* rhombohedral Ba₂IrGa (space group R3m): DFT (PBEsol) cell volume per atom 35 Å3/atom
* orthorhombic Ba₂Cu₃O₄Br₂ (space group Fmmm), substitutional gallium on the copper site (Ga_Cu) (site 1 of 2), on 1 of 9 sublattice sites: HSE06 hybrid DFT net spin magnetization integrated over the cell 7 μB, max. atomic spin moment m_s 0.717 μB
* rhombohedral BaIrRhCu (space group R3m), substitutional ruthenium on the iridium site (Ru_Ir), on 1 of 8 sublattice sites: r2SCAN meta-GGA (remark: doubtful) net spin magnetization integrated over the cell 9.569 μB
* monoclinic CaAl₂SiO₆ (space group Cc), substitutional cadmium on the aluminum site (Cd_Al) (4-fold site), on 1 of 8 sublattice sites: HSE06 hybrid DFT a 9.891 Å, b-axis lattice constant 8.649 Å, c lattice constant 5.330 Å, mean distance between the dopant and its 4 nearest neighbours 2.087 Å, ΔV/V (per-atom volumes) 3.920 %
* (010)-oriented monoclinic AgMnO₂ surface (space group C2/m), 8.6 Å thick film: vdW-DF-C09 (remark: not the ground state) total magnetic moment per atom 1.0 μB/atom
* trigonal HfSn₃S₇Te (space group P3m1), substitutional indium on the hafnium site (In_Hf), on 1 of 4 sublattice sites: PET-MAD-S 1.6 (machine-learned potential) (remark: doubtful: it includes the strain energy of another functional's geometry) substitutional energy 4.5 eV
* tetragonal Ni₅Cu (space group P4/mmm): PBEsol+SOC electronic density of states near the Fermi level (within about 0.2 eV) 1.481 states/eV per atom, max. atomic spin moment m_s 0.649 μB, maximum absolute local orbital moment 0.046 μB
* trigonal Ba₃Hf₂ZrO₉ (space group P3̄m1), substitutional nitrogen on the oxygen site (N_O) (next to 1 Hf and 1 Zr), on 1 of 18 sublattice sites: r2SCAN meta-GGA substitutional energy 5.6 eV
* (0001)-oriented rhombohedral Ta₂Mo₅ surface (space group R3̄m), 6.4 Å thick film: HSE06 hybrid DFT calculated VBM–CBM gap 0.0 eV
* (101)-oriented tetragonal Ir₂AuSi₂ surface (space group I4/mmm), 3.5 Å thick film: r2SCAN+SOC E_vac − E_F 4.5 eV
* cobaltite (CoAsS): mTASK calculated direct band gap 1.604 eV
* (001)-oriented orthorhombic Mn₆Co₅Pt surface (space group Immm), 6.1 Å thick film: r2SCAN meta-GGA E_vac − E_F 4.4 eV
* rhombohedral V₃CoGaSe₈ (space group R3m), neutral selenium vacancy (Vac_Se) (next to 1 Ga and 3 V), 26-atom host supercell: r2SCAN meta-GGA electronic density of states near the Fermi level (within about 0.4 eV) 0.300 states/eV per atom, spin polarisation near the Fermi level 74.21 %, net spin magnetization integrated over the cell 10 μB, max. atomic spin moment m_s 1.785 μB
* (100)-oriented tetragonal Zn₇Al surface (space group I4/mmm), 3.9 Å thick film: DFT (PBEsol) electronic density of states near the Fermi level (within about 0.2 eV) 0.435 states/eV per atom
* hexagonal HfRh₃Ge₂ (space group P6₃/mmc), neutral native rhodium interstitial (Rhᵢ), 36-atom host supercell: r2SCAN+D3(BJ) electronic density of states near the Fermi level (within about 0.4 eV) 0.355 states/eV per atom
* (110)-oriented orthorhombic Zr₂Co₂Sn surface (space group Cmmm), 3.7 Å thick film: r2SCAN meta-GGA (remark: doubtful) electronic density of states near the Fermi level (within about 0.2 eV) 0.882 states/eV per atom
* orthorhombic Ta₃NbRu₂ (space group Amm2): DFT (PBEsol) cell volume per atom 16 Å3/atom
* HfTiPd2Ge4 (space group P4mm): r2SCAN meta-GGA electronic density of states near the Fermi level (within about 0.4 eV) 0.546 states/eV per atom
* trigonal Y₂CI₂ (space group P3̄m1), isolated sheet, number of layers: 2: HSE12s+SOC VBM depth below vacuum 5.4 eV
* monoclinic Sc₆AsS₅ (space group C2/m): PET-MAD-S 1.6 (machine-learned potential) cell volume per atom 18 Å3/atom
* orthorhombic Ba₂PbSrO₄ (space group Cmmm): MACE-MPA-0 (machine-learned potential) cell volume per atom 20 Å3/atom
* bcc Fe, substitutional palladium dopant (Pd_Fe), x_Pd = 12.5%: DFT (PBEsol) electronic density of states near the Fermi level (within about 0.4 eV) 0.904 states/eV per atom, spin polarisation near the Fermi level -13.32 %, net spin magnetization integrated over the cell 18.15 μB, max. atomic spin moment m_s 2.650 μB
* W3Cr (space group Fm-3m): SevenNet-l3i5 (machine-learned potential) minimum optical phonon frequency ω_min at the Γ point (imaginary modes negative) 77.83 cm⁻¹
* (001)-oriented monoclinic Sr₂Pd₂In₃ surface (space group C2/m), 20.9 Å thick film: r2SCAN meta-GGA ⟨d_NN⟩ 2.860 Å, distance between the top and bottom atomic planes of the slab 19.71 Å, separation of the closest pair of atoms 2.732 Å
* Ba3SrO3 (space group R3m): evGW@r2SCAN calculated VBM–CBM gap 0.6 eV
* tetragonal CaRuBN (space group P4/nmm), substitutional oxygen on the nitrogen site (O_N), on 1 of 8 sublattice sites: HSE06 hybrid DFT electronic density of states near the Fermi level (within about 0.4 eV) 0.369 states/eV per atom
* Sr2InNbO6 (space group P21/c): r2SCAN meta-GGA a 5.734 Å, b-axis lattice constant 5.769 Å, c lattice constant 9.932 Å; vs measured: a = 5.735, b = 5.742 Å (neutron powder diffraction, on the paper's own axes)
* monoclinic Cs₃IrF₆ (space group C2/m): r2SCAN+rVV10+SOC (remark: doubtful) electron effective mass m* 0.88 mₑ
* monoclinic In₄S₃Se₃ (space group Pm), isolated sheet, thickness 1 layer: EV93 (remark: doubtful) conduction band minimum below the vacuum level 3.9 eV
* tetragonal PdZnF₄ (space group I4̄): DSH calculated widest DOS gap near the Fermi level E_F 7.414 eV, calculated E_LUMO − E_HOMO 7.414 eV
* trigonal Hf₂ZrSe₂Te₄ (space group P3m1): r2SCAN+D3(BJ) a 3.909 Å, c lattice constant 19.76 Å
* monoclinic ScGe₂ (space group C2/c), substitutional zirconium on the scandium site (Zr_Sc), on 1 of 10 sublattice sites: optB88-vdW (remark: doubtful: it includes the strain energy of another functional's geometry) substitutional energy -0.1 eV